Computed values

PBE+D3(BJ) predicts that B2AsSb (P-4m2) has an elastic Debye temperature of 555.8 K.
PBE+D3(BJ) gives ordered In0.25Ga0.75Se0.75S0.25 (P3m1) (-1.6% biaxial strain in the (0001) plane) a volume of 24.1 Å³/atom.
DFT-PBEsol gives L12 ScAl3 (Pm-3m) a density of states within about 0.2 eV of the Fermi level of 0.314 states/eV per atom and a mean Fermi velocity of 7.577 10⁵ m/s.
In experiments on unstrained WO3 (P21/c), the volume is 13.22 Å³/atom (diffraction). MACE-MPA-0 (machine-learned potential) gives gamma-WO3 (+1.2% biaxial strain in the (100) plane) (remark: doubtful) a volume of 14.6 Å³/atom.
DFT-PBE gives Ru3PbO8 (Cmmm) a density of states within about 0.4 eV of the Fermi level of 0.620 states/eV per atom.
DFT-PBEsol gives a sheet of VSeTe (+1% uniaxial strain along a shortest lattice vector) (remark: doubtful: the gap is so narrow that the bands may be inverted) a mean electron effective mass of 0.47 m_e.
As measured, Ge (3-layer polytype, Fd-3m) has a Debye temperature of 360 K (calorimetric, fitted where Cm = half of 3R). Tersoff (force field) gives hexagonal-diamond Ge (P63/mmc) (started as lonsdaleite) an elastic Debye temperature of 383.4 K.
DFT-PBEsol gives ordered AlAs0.5Sb0.5 (P3m1) a volume of 26.0 Å³/atom.
DFT-PBEsol predicts that InGaP2 (P3m1) (-2.4% biaxial strain in the (0001) plane) has an energy relative to the unstrained cell of 13.76 meV/atom and a mean in-plane stress, positive in tension of -4.125 GPa.
PBE0@PBE gives ordered CdS0.5Se0.5 (P3m1) (P3m1 order with 50% unlike pairs) a calculated band gap of 2.33 eV.
DFT (LDA) gives MgZn4S4Se (R3m) a formation energy of -0.96 eV/atom.
DFT (r2SCAN) predicts that In4ThC4 (I4/m) has a volume of 16.4 Å³/atom.
DFT (LDA) gives Zn3Cd4BeTe8 (Pm) (+2% biaxial strain in the (100) plane) a calculated smallest direct gap of 0.786 eV.
PBE+D3(BJ) predicts that ordered W0.5Mo0.5SSe (R3m) (remark: without LO-TO splitting) has a highest zone-center phonon frequency of 439 cm-1.
In experiments on NaI (Fm-3m) at ambient pressure, the volume is 33.90 Å³/atom (diffraction). SevenNet-0 (machine-learned potential) predicts that NaI (Fm-3m) (at 2 GPa) has a volume of 30.9 Å³/atom.
HSE06@PBE predicts that Bi4SnTe7 (P-3m1) (remark: doubtful: the step to a band edge, which was taken from another method's bands, may not hold here) has a calculated band gap of 0.55 eV.